Calculated properties

| Crystal | Space group | Case | measured | Functional | Remark | Result |
|---|---|---|---|---|---|---|
| cubic NiTiSi | F-43m | - | - | PBEsol | - | formation enthalpy -0.8 eV/atom |
| Cd2SeTe | P3m1 | - | - | HSE06 | - | calculated direct band gap 0.800 eV |
| rhombohedral ScLaO3 | R-3c | pressurized to 6 GPa | - | LDA | - | volumetric strain -3.140 % |
| TiSiO4 | Cmmm | - | - | GLLB-SC | - | calculated direct band gap 2.948 eV |
| In4GaPAs4 | I4mm | +0.75% biaxial strain in the (001) plane | - | PBE | - | strain along the (001) plane normal -0.328 % |
| rhombohedral ScMn2BiO6 | R3 | -1.6% biaxial strain parallel to (0001) | - | PBE | - | volume per atom 12 Å³ per atom |
| BiSbTe3 | - | sheet, -0.5% biaxial strain in its plane | - | PBEsol | - | conduction band minimum below the vacuum level 4.3 eV |
| α-GeTe | R3m | -1.6% biaxial strain parallel to (0001) | unstrained GeTe (rhombohedral, R3m): highest zone-centre phonon = 123 cm⁻¹ (A1 mode, Raman) | PBE | without LO-TO splitting | highest-frequency Γ mode without LO–TO splitting 146 cm-1 |
| stannite Cu2ZnGeSe4 | I-42m | - | volume = 21.73 Å³/atom (diffraction) | LDA | - | volume per atom 22 Å³ per atom |
| rhombohedral PbSiP2 | R3m | +0.8% biaxial strain parallel to (0001) | - | PBE+D3(BJ) | - | calculated direct band gap 0.793 eV |
| trigonal In4Se3S | P3m1 | ordering with P3m1 symmetry, 0% of pairs unlike | - | SCAN | doubtful: it includes the strain energy of another functional's geometry | total energy with respect to the P3m1 configuration with 17% unlike-atom pairs -0.006 meV atom⁻¹ |
| Fe5Co3Pt2 | P4/mmm | - | - | PBEsol | - | formation enthalpy -0.1 eV/atom |
| Rb2PtS2 | Immm | -3.6% uniaxial strain along [100] | - | PBE | without LO-TO splitting | highest-frequency Γ mode without LO–TO splitting 337 cm-1 |
| NiAs-type RhTe | - | - | - | PBE | doubtful | mean carrier speed at the Fermi energy 5.052 10⁵ m/s |
| Al2ZnO4 spinel | - | - | formation enthalpy = -2067 kJ/mol (cubic) | LDA | doubtful: it includes the strain energy of another functional's geometry | formation enthalpy -3.0 eV/atom |
| trigonal W2S3Se | P-3m1 | +2.4% biaxial strain parallel to (0001) | - | PBE+D3(BJ) | - | a 3.260 Å; unit-cell edge length c 24.43 Å; density 8.016 g/cm3; average nearest-neighbour interatomic distance 2.446 Å; d_min(Se–first shell) 2.537 Å; longest Se bond length in the first coordination shell 2.537 Å |
| DyTlVO4 | P4/nmm | - | - | PBE+U | - | formation enthalpy -2.5 eV/atom |
| tetragonal NbP | I41md | -1% uniaxial strain parallel to [110] | - | PBEsol | - | volume per atom 15 Å³ per atom |
| anatase TiO2 | I41/amd | +2% uniaxial strain along [001] | unstrained TiO2 (anatase, I41/amd): band gap = 3.3 eV (approximate value) | HSE06 | - | calculated band gap 3.7 eV |
| tetragonal Al2PAs | P-4m2 | - | - | PBEsol | - | relative energy vs. the Cm polymorph -0.47 meV atom⁻¹ |
| 4H-SiC | P63mc | +3% biaxial strain in the (0001) plane | - | PBEsol | - | energy relative to the unstrained structure 32.38 meV atom⁻¹; mean biaxial stress (tension positive) 15.74 GPa |
| In4P2AsSb | Amm2 | - | - | PBE | - | volume per atom 30 Å³ per atom |
| rhombohedral FeMn4Na5O10 | R-3m | - | - | PBE+U | - | largest on-site spin moment 4.300 Bohr magnetons |
| rhombohedral CdK4P2 | R-3m | -1.6% uniaxial strain parallel to [11-20] | - | PBEsol | - | calculated band gap 0.9 eV |
| orthorhombic Zr2LaKO6 | Imm2 | - | - | SevenNet-l3i5 (machine-learned potential) | - | wavenumber of the lowest-lying optical phonon at the Brillouin zone centre (negative if imaginary) -83.04 cm-1 |
| monoclinic ZnCdMg2O4 | C2/m | -2% biaxial strain parallel to (100) | - | PBEsol | - | a 10.89 Å; cell parameter along the b axis 6.081 Å; unit-cell edge length c 7.423 Å; density 5.883 g/cm3; average nearest-neighbour interatomic distance 2.127 Å; d_min(Mg–first shell) 2.135 Å |
| tetragonal ZnCdS2 | P-4m2 | at the lattice parameters of CdZnSe2 | - | PBE0 | - | calculated direct band gap 2.614 eV |
| orthorhombic Al5Ta3 | Pmmm | - | - | r2SCAN | - | longest Al bond length in the first coordination shell 2.993 Å |
| tetragonal Ga3Al5N8 | P-4 | -2.4% biaxial strain parallel to (100) | - | PBE | - | unit-cell edge length c 8.699 Å; density 4.389 g/cm3; average nearest-neighbour interatomic distance 1.901 Å; d_min(Al–first shell) 1.886 Å; longest Al bond length in the first coordination shell 1.897 Å; strain along the (100) plane normal 2.399 % |
| thortveitite-type V2Cd2O7 | - | - | - | revPBE | - | calculated direct band gap 2.711 eV |
| hexagonal Fe2Si | P63/mmc | - | - | PBEsol | - | electronic DOS in a window of about ±0.2 eV centered on the Fermi energy 0.972 states/eV per atom; spin polarization near the Fermi level -40.29 %; largest on-site spin moment 2.043 Bohr magnetons |
| tetragonal Al4Ni2PtCo | I4/mmm | -1.5% (001) biaxial strain, out-of-plane dimension fixed | - | PBE | - | electronic DOS in a window of about ±0.2 eV centered on the Fermi energy 0.511 states/eV per atom; spin polarization near the Fermi level -22.37 %; largest on-site spin moment 0.775 Bohr magnetons; energy relative to the unstrained structure 7.370 meV atom⁻¹; mean biaxial stress (tension positive) -5.775 GPa |